Calculated properties

| Formula | Symmetry | System | Functional | Result | measured |
|---|---|---|---|---|---|
| orthorhombic LiNiSnO4 | Imma | neutral oxygen vacancy (V_O), O-rich | r2SCAN+U | formation energy 1.94 eV | - |
| columbite NiNb2O6 | - | - | r2SCAN+U | density 5.61 g/cm³; energy above competing phases -41 meV/atom | - |
| GaRuO4 | P2/c | - | r2SCAN | calculated band gap 0.70 eV | - |
| tetragonal AgGa5Se4S4 | P-42m | - | HSE06 | calculated least direct gap 1.83 eV; calculated band gap with spin-orbit coupling 1.49 eV | - |
| tetragonal ThPtSi | I4_1md | - | r2SCAN | shear modulus 42 GPa; Young's modulus 115 GPa | - |
| BiAlO3 | Pcca | ion: Cu, by: interstitial, directions: 1 | HSE06 (on a learned potential's structures, which DFT didn't relax again where its forces were small, with any size correction from that potential's own relaxations, and in HSE06's lattice) | migration barrier for interstitial Cu along the easiest path, by HSE06 0.715 eV | - |
| hexagonal Sc4SbS3 | P6_3/mmc | - | r2SCAN | volume 19.4 Å³ per atom | - |
| tetragonal Ag2ZnGeTe4 | I-4 | vanadium replacing germanium | r2SCAN+rVV10, against HSE06's band edges | defect's donor level, below the conduction-band bottom 0.89 eV; defect's acceptor level, above the valence-band top 0.30 eV; defect's deepest level, from the nearer band edge 0.30 eV; peak of the defect's emission 0.50 eV; defect's classical barrier to capture 0.65 eV | - |
| gamma-Ca2SiO4 | Pnma | - | G₀W₀@r2SCAN | calculated least direct gap by G0W0 with spin-orbit coupling 7.37 eV; calculated excess of the least direct gap over the band gap by G0W0 with spin-orbit coupling 0.14 eV | - |
| tetragonal Ni2B | I4/mcm | interstitial neon (Ne_i) | r2SCAN | volume that one added Ne atom takes up 22.2 Å³; change of the cell's net moment with one Ne atom added 0.00 μB | - |
| triclinic Bi25GaO39 | P1 | - | HSE06 | net magnetic moment 0.00 μB per atom | - |
| triclinic CoGa11Se30 | P1 | - | r2SCAN+rVV10 | shear modulus 15 GPa; Young's modulus 36 GPa | - |
| (2 1 1)-oriented tetragonal Ag7CuMg16Ga8Te32 surface | I-42m | - | r2SCAN | surface energy 0.43 J/m² | - |
| BaCu3Se3 | Pm-3n | - | r2SCAN+rVV10 | density 6.12 g/cm³; energy above competing phases 22 meV/atom; cohesive energy 4.05 eV/atom; states at Fermi level 0.24 per eV per atom | - |
| X2-Y2SiO5 | C2/c | - | DD-r2SCANH with spin-orbit coupling | calculated band gap 7.98 eV | optical gap = 6.69 eV (8 K) |
| cubic CdZn3Se4 | P-43m | neutral zinc vacancy (V_Zn), Zn-rich | r2SCAN+rVV10 | formation energy 3.70 eV | - |
| rhombohedral Zr3N2 | R-3c | - | r2SCAN+rVV10 | volume 14.4 Å³ per atom | - |
| MnZnGe | P4/nmm | - | r2SCAN | bulk modulus 71 GPa | - |
| (10-11)-oriented AlB2-type ZrB2 surface | P6/mmm | - | r2SCAN | adsorption energy of whole H2 in r2SCAN -0.32 eV | - |
| (1 1 1)-oriented tetragonal S2O5F2 surface | P-42_1c | - | r2SCAN+rVV10 | surface energy 0.13 J/m² | - |
| Ruddlesden-Popper Sr2TiO4 | I4/mmm | no spin | r2SCAN | volume 13.6 Å³ per atom | Sr2TiO4 (I4/mmm): volume = 13.58 Å³/atom (diffraction) |
| tetragonal Ag2BeSiTe4 | I-4 | - | r2SCAN | electronic permittivity by r2SCAN 9.01 | - |
| hexagonal LiBC | P6_3/mmc | - | r2SCAN+rVV10 | density 2.18 g/cm³; energy above competing phases -88 meV/atom; cohesive energy 5.65 eV/atom | - |
| CaCu2O4 | I41/a | - | HSE06 | net magnetic moment 0.00 μB per atom | - |
| orthorhombic Ba2Sc2O5 | Ima2 | - | r2SCAN | volume 16.3 Å³ per atom | - |
| tetragonal ZnGa2GeN4 | I-42m | - | r2SCAN | density 6.10 g/cm³; energy above competing phases 6 meV/atom; cohesive energy 4.26 eV/atom | - |
| cubic Be32Se31Br | P-43m | - | r2SCAN | net magnetic moment 0.00 μB per atom | - |
| trigonal Ti6CN | P-31c | - | PBEsol | bulk modulus 159 GPa | - |
| YbMn2Sb2 | P-3m1 | (20-21) surface | r2SCAN | work function 3.44 eV | - |
| monoclinic Ti16Si31P | C2 | - | r2SCAN | formation energy -0.53 eV per atom | - |
| (0 0 1)-oriented tetragonal SrAg2SiS4 surface | I-42m | - | r2SCAN | surface energy 0.40 J/m² | - |
| (3 3 1)-oriented cubic Rh2ZnSi surface | Fm-3m | - | r2SCAN | work function 4.68 eV | - |